Simulation summary

Compound; Space group; System; expt.; Functional; Average volume per atom [Å³/atom]
TlInN2; P3m1; biaxially strained by +2% in the (10-10) plane; -; DFT (PBEsol); 17
Ba2TiPbO6; Amm2; biaxially strained by +0.75% in the (001) plane; -; MACE-MPA-0 (machine-learned potential); 15
ZrGeO4; P-4m2; at 6 GPa; ZrGeO4 (I41/a) at ambient pressure: volume = 10.41 Å³/atom (diffraction); DFT (PBEsol); 10
double perovskite Ba2MgWO6; -; -; volume = 13.32 Å³/atom (diffraction); DFT (PBEsol); 13
Ag2CuIn; P3m1; -; -; DFT (PBEsol); 17
Hg2ZnSeTe2; I-4m2; -; -; DFT (PBE); 32
ε-FeSi; P213; -3% uniaxial strain along [111]; -; SevenNet-0 (machine-learned potential); 11
H2HfTeO6; R-3; -; -; r2SCAN meta-GGA; 9